DFT results

Crystal	Space group	System	Theory	Remark	Result	expt.
D023 zirconium trialuminide	I4/mmm, No. 139	(100) facet, 10.0 Å film	PBE	doubtful: it includes the strain energy of another functional's geometry	specific surface energy 1.67 J/m²	-
Pt3PdBi8	R-3	-	revTPSS	doubtful: it includes the strain energy of another functional's geometry	ΔHf -0.18 eV atom⁻¹	-
ZnTe	F-43m	(110) surface, 10.9 Å film	PBE	-	average nearest-neighbor distance ⟨dNN⟩ 2.635 Å; slab thickness between the outermost nuclei 9.098 Å; minimum atomic pair distance r_min 2.611 Å	-
β-ZrSi	Cmcm	(010) surface, 14.8 Å film	PBEsol	-	electron work function 3.26 eV	-
Zr2HfSiO8	Cmmm, No. 65	neutral zirconium-on-hafnium antisite defect, 48-atom cell, from the pure elements	PBEsol	doubtful: it includes the strain energy of another functional's geometry	E_f 0.35 eV	-
BaCuSbF	P4/nmm, No. 129	(100) facet, 9.0 Å film	PBE	-	average nearest-neighbor distance ⟨dNN⟩ 2.601 Å; slab thickness between the outermost nuclei 8.250 Å; minimum atomic pair distance r_min 2.546 Å	-
ScCuTe2	P3m1, No. 156	(11-20) facet, 4.2 Å film	PBE	-	calculated electronic band gap 1.09 eV	-
Cu3Au-type La3In	-	(111) facet, 8.8 Å film	SevenNet-0 (machine-learned potential)	-	specific surface energy 0.50 J/m²	-
Ag2In2TeSe3	Fmm2	-	PBEsol	-	density ρ 5.878 g/cm³; average nearest-neighbor distance ⟨dNN⟩ 2.622 Å; a 8.488 Å; length of lattice vector b 8.652 Å; c lattice constant 12.46 Å; average nearest-neighbor distance around Te (CN = 4) 2.762 Å	-
NbIrSi	Pnma	-	PW91	-	near-Fermi-level density of states (DOS, window half-width ≈ 0.4 eV) 0.391 states/eV per atom	-
ZrTiSi2	Pmn21	(010) surface, 20.1 Å film	r2SCAN+D3(BJ)	-	specific surface energy 2.94 J/m²	-
Al3PAs2	P3m1, No. 156	substitutional tin impurity at the aluminum site (next to 3 As and 1 P), 8.33% Sn	B3LYP	-	calculated widest DOS gap near the Fermi level EF 1.702 eV; calculated energy gap between occupied and unoccupied states 0.000 eV	-
Sn3SiO8	P2, No. 3	-	PBE	doubtful: it includes the strain energy of another functional's geometry	ΔHf -1.82 eV atom⁻¹	-
Mg3ZnS4	R-3m	(11-20) surface, 5.5 Å film	PBEsol	-	average nearest-neighbor distance ⟨dNN⟩ 2.474 Å; slab thickness between the outermost nuclei 3.721 Å; minimum atomic pair distance r_min 2.406 Å	-
Ni2GeSi	Pmm2, No. 25	(110) facet, 6.8 Å film	PBEsol	-	near-Fermi-level density of states (DOS, window half-width ≈ 0.2 eV) 0.371 states/eV per atom	-
Ga2Al5As5Sb2	R3m, No. 160	neutral antimony-on-arsenic antisite defect (site 5 of 5), 42-atom cell	PBEsol	-	mean outward NN displacement Δr around the defect 0.140 Å; maximum host-atom displacement 0.164 Å	-
δ′-dititanium nitride	I41/amd, No. 141	-	LDA	doubtful: it includes the strain energy of another functional's geometry	ΔHf -1.77 eV atom⁻¹	Ti2N (P42/mnm): formation enthalpy -397.4 kJ/mol (handbook value quoted as experimental)
LiCdO2	R-3m, No. 166	-	MACE-MPA-0 (machine-learned potential)	-	ΔHf -1.18 eV atom⁻¹	-
delafossite AgAlO2	R-3m	(11-20) surface, 7.3 Å film	HSE06@PBE	-	valence band maximum below the vacuum level 6.30 eV	-
MgSiO3	C2/m	-	rigid-ion Morse (force field)	-	atomic volume 10.2 Å³ per atom	MgSiO3 (Pbca): volume 10.39 Å³/atom (diffraction)
NbSSe	P63mc, No. 186	free-standing 2D crystal, 1 layer	MS2	-	near-Fermi-level density of states (DOS, window half-width ≈ 0.2 eV) 0.886 states/eV per atom	-
wurtzite boron nitride	-	(11-20) facet, 6.4 Å film	PBEsol	-	average nearest-neighbor distance ⟨dNN⟩ 1.491 Å; slab thickness between the outermost nuclei 5.010 Å; minimum atomic pair distance r_min 1.414 Å	-
Sn2SiGe3	P3m1	-	PBEsol	doubtful	near-Fermi-level density of states (DOS, window half-width ≈ 0.2 eV) 0.058 states/eV per atom	-
SrCa2Hg3	P-3m1	-	PBEsol	-	density ρ 7.789 g/cm³; average nearest-neighbor distance ⟨dNN⟩ 3.224 Å; a 5.364 Å; c lattice constant 6.583 Å; average nearest-neighbor distance around Sr (CN = 8) 3.305 Å; average nearest-neighbor distance around Ca (CN = 8) 3.278 Å	-
delta′-NbN	P63/mmc	(11-20) surface, 8.9 Å film	r2SCAN	-	electron work function 3.84 eV	NbN (phase not stated): work function 3.92 eV
TiNbRu4Al2	R-3m	-	PET-OMat-S (machine-learned potential)	-	elastic constant C44 97.01 GPa	-
WMoGeSi3	Amm2, No. 38	(010) facet, 4.6 Å film	PBE	-	near-Fermi-level density of states (DOS, window half-width ≈ 0.2 eV) 0.713 states/eV per atom	-
In2BPSb2	P3m1, No. 156	-	PBEsol	-	calculated electronic band gap 0.00 eV	-
Pb3SSeTe	P3m1, No. 156	(11-20) facet, 10.9 Å film	PW91	doubtful: it includes the strain energy of another functional's geometry	specific surface energy 0.36 J/m²	-
SnGe	P63/mmc, No. 194	(10-10) facet, 17.8 Å film	LDA	-	electron work function 4.43 eV	-
Cd2In2O5	P-3m1, No. 164	free-standing 2D crystal, 1 layer	vdW-DF-cx	-	valence band maximum below the vacuum level 7.87 eV	-
wurtzite mercury sulfide	P63mc, No. 186	(10-10) facet, 7.2 Å film	PBEsol	-	electron affinity 4.89 eV	-